Task: estimate the PBEsol result for Ta₄PtNi [No. 124].
Answer: average volume per atom 16 Å^3/atom

Task: estimate the PBEsol result for CsRbAuP [No. 40].
Answer: average volume per atom 32 Å^3/atom

Task: estimate the r2SCAN result for ilmenite magnesium metastannate.
Answer: average volume per atom 11 Å^3/atom

Task: estimate the PET-OMat-S (machine-learned potential) result for Nb₄SnC₂S [No. 187].
Answer: average volume per atom 15 Å^3/atom

Task: estimate the PBEsol result for antiperovskite Sr3SnO [Pm-3m].
Answer: average volume per atom 27 Å^3/atom

Task: estimate the PET-OMat-S (machine-learned potential) result for ordered Fe₃Al₀.₅Ga₀.₅Si₂ [No. 191].
Answer: average volume per atom 13 Å^3/atom

Task: estimate the SevenNet-0 (machine-learned potential) result for ordered Ta₀.₅Nb₀.₅O₂F [No. 44].
Answer: average volume per atom 16 Å^3/atom

Q: What does r2SCAN give for Rb3KNa2Li2Te4 [Fmm2]?
A: The average volume per atom is 35 Å^3/atom.

Task: estimate the HSE06 result for Tl₂TeCl₄Br₂ [No. 87].
Answer: average volume per atom 33 Å^3/atom

Q: What does r²SCAN+rVV10 give for Ba₂MnSi₃ [No. 69]?
A: The average volume per atom is 26 Å^3/atom.

Q: What does r²SCAN+SOC give for FrAgSnCl₅F [No. 1]?
A: The average volume per atom is 32 Å^3/atom.

Q: What does r2SCAN give for Au4InSn2 [Pbam]?
A: The average volume per atom is 23 Å^3/atom.

Task: estimate the PBEsol result for monoclinic AlNbO4 [C2/m].
Answer: average volume per atom 12 Å^3/atom

Q: What does CHGNet 0.3.0 (machine-learned potential) give for tetrataenite (NiFe)?
A: The average volume per atom is 11 Å^3/atom.
Experiment gives it a volume of 11.49 Å³/atom (diffraction).

Task: estimate the r2SCAN result for ordered Hg₀.₂Zn₀.₈S₀.₈Se₀.₂ [No. 44].
Answer: average volume per atom 21 Å^3/atom

Task: estimate the r2SCAN result for Ti3GaN [P4/mbm].
Answer: average volume per atom 14 Å^3/atom

Task: estimate the SevenNet-l3i5 (machine-learned potential) result for La₂AuCu [No. 31].
Answer: average volume per atom 27 Å^3/atom

Q: What does r2SCAN give for PtAgBi₆ [No. 148]?
A: The average volume per atom is 29 Å^3/atom.

Q: What does PET-OMAD-S (machine-learned potential) give for ordered Ga₀.₄Al₀.₆P [No. 160]?
A: The average volume per atom is 20 Å^3/atom.

Task: estimate the optB88-vdW result for Ti₃Rh₆Sn₂Ge [No. 71].
Answer: average volume per atom 15 Å^3/atom

Q: What does SevenNet-0 (machine-learned potential) give for La₃Ni₄Si₂ [No. 12]?
A: The average volume per atom is 20 Å^3/atom.

Task: estimate the PBEsol result for Y₃SnGe₃ [No. 63].
Answer: average volume per atom 22 Å^3/atom

Task: estimate the r2SCAN result for Ga₃AlNP₃ [No. 8].
Answer: average volume per atom 18 Å^3/atom

Q: What does r2SCAN give for ordered Cd₀.₂Mg₀.₂Zn₀.₆O [No. 1]?
A: The average volume per atom is 13 Å^3/atom.

Task: estimate the PBEsol result for Zn2SiGeP3Sb [P1].
Answer: average volume per atom 21 Å^3/atom

Task: estimate the PBEsol result for W₂Si₃C₅ [No. 44].
Answer: average volume per atom 11 Å^3/atom

Task: estimate the r2SCAN result for BaMg2PtAg [Fmm2].
Answer: average volume per atom 25 Å^3/atom

Q: What does r2SCAN give for Zr₆ZnBi₂ [No. 189]?
A: The average volume per atom is 23 Å^3/atom.

Task: estimate the r²SCAN+D3(BJ) result for ZnGePAs [Cc].
Answer: average volume per atom 21 Å^3/atom

Q: What does PET-OMat-S+D3(BJ) (machine-learned potential) give for Zn2Hg3SeTe4 [C2]?
A: The average volume per atom is 31 Å^3/atom.

Task: estimate the Stillinger-Weber (force field) result for Hg4ZnSe2Te3 [R3m].
Answer: average volume per atom 30 Å^3/atom

Q: What does PBEsol give for Fe₆AlGaB [No. 174]?
A: The average volume per atom is 11 Å^3/atom.